{"formula": "α-Ti", "sg": "P63/mmc", "xc": "PET-OMAD-S (machine-learned potential)", "shear modulus (Hill average) [GPa]": 47.73, "Young's modulus (Hill average) [GPa]": 124.9, "elastic constant C11 [GPa]": 174.6, "elastic constant C12 [GPa]": 79.09, "elastic constant C13 [GPa]": 68.95, "elastic constant C33 [GPa]": 195.8, "experimental value": "shear modulus 43.8 GPa (293 K), Young's modulus 110 GPa (approximate), C11 162.4 GPa (α, hexagonal close-packed, single crystal, 298 K, adiabatic), C12 92 GPa (hcp), C13 69 GPa (hcp), C33 180.7 GPa (hcp, single crystal, 298 K)"}
{"formula": "Zn2HgSSe2", "sg": "I-4m2, no. 119", "xc": "Stillinger-Weber (force field)", "shear modulus (Hill average) [GPa]": 27.18, "Young's modulus (Hill average) [GPa]": 72.06, "elastic constant C11 [GPa]": 99.03, "elastic constant C12 [GPa]": 45.62, "elastic constant C13 [GPa]": 57.52, "elastic constant C33 [GPa]": 101.5}
{"formula": "cubic Mg2Ge", "xc": "PET-OMAD-S (machine-learned potential)", "shear modulus (Hill average) [GPa]": 35.30, "Young's modulus (Hill average) [GPa]": 85.24, "elastic constant C11 [GPa]": 95.54, "elastic constant C12 [GPa]": 25.04, "elastic constant C44 [GPa]": 35.33, "highest zone-centre vibration of the computed cell [cm⁻¹]": 310.3, "experimental value": "shear modulus 46.9 GPa (single crystal, isotropic average of measured single-crystal elastic constants), C11 117.9 GPa, C12 23 GPa (single crystal, 298 K, adiabatic), C44 46.5 GPa (sound velocities)"}
{"formula": "B2 CsI", "xc": "PET-OMAD-S (machine-learned potential)", "shear modulus (Hill average) [GPa]": 8.13, "Young's modulus (Hill average) [GPa]": 19.92, "elastic constant C11 [GPa]": 25.14, "elastic constant C12 [GPa]": 5.59, "elastic constant C44 [GPa]": 7.18, "highest zone-centre vibration of the computed cell [cm⁻¹]": 66.22, "experimental value": "shear modulus 7.37 GPa (CsCl type, 286 K, Hill average of single-crystal elastic constants, ultrasonic pulse), Young's modulus 18 GPa (cubic, 293 K, polycrystal average from single-crystal data), C11 24.6 GPa (B2, single crystal, 298 K), C12 6.36 GPa (single crystal, 298 K), C44 6.3 GPa (CsCl type, single crystal, 298 K)"}